DFT results

1. rock-salt TiN in Fm-3m: DFT (PBEsol) (remark: without LO-TO splitting) maximum zone-center phonon frequency (no LO-TO splitting) 535 cm⁻¹
2. marcasite-type RuSb2 in Pnnm: PET-OMAD-S (machine-learned potential) volume per atom 21 Å³/atom; vs experiment: volume 21.05 Å³/atom (diffraction)
3. titanium(IV) selenide (TiSe2), nanosheet, biaxial strain ε∥ = -0.5%: r2SCAN meta-GGA (remark: doubtful) work function Φ 5.4 eV
4. monoclinic BaSnP2O8 in C2/m, monoclinic, uniaxially strained by -3% along [010]: MACE-MPA-0 (machine-learned potential) strain-induced change in total energy 6.091 meV atom⁻¹, tension-positive uniaxial stress -4.342 GPa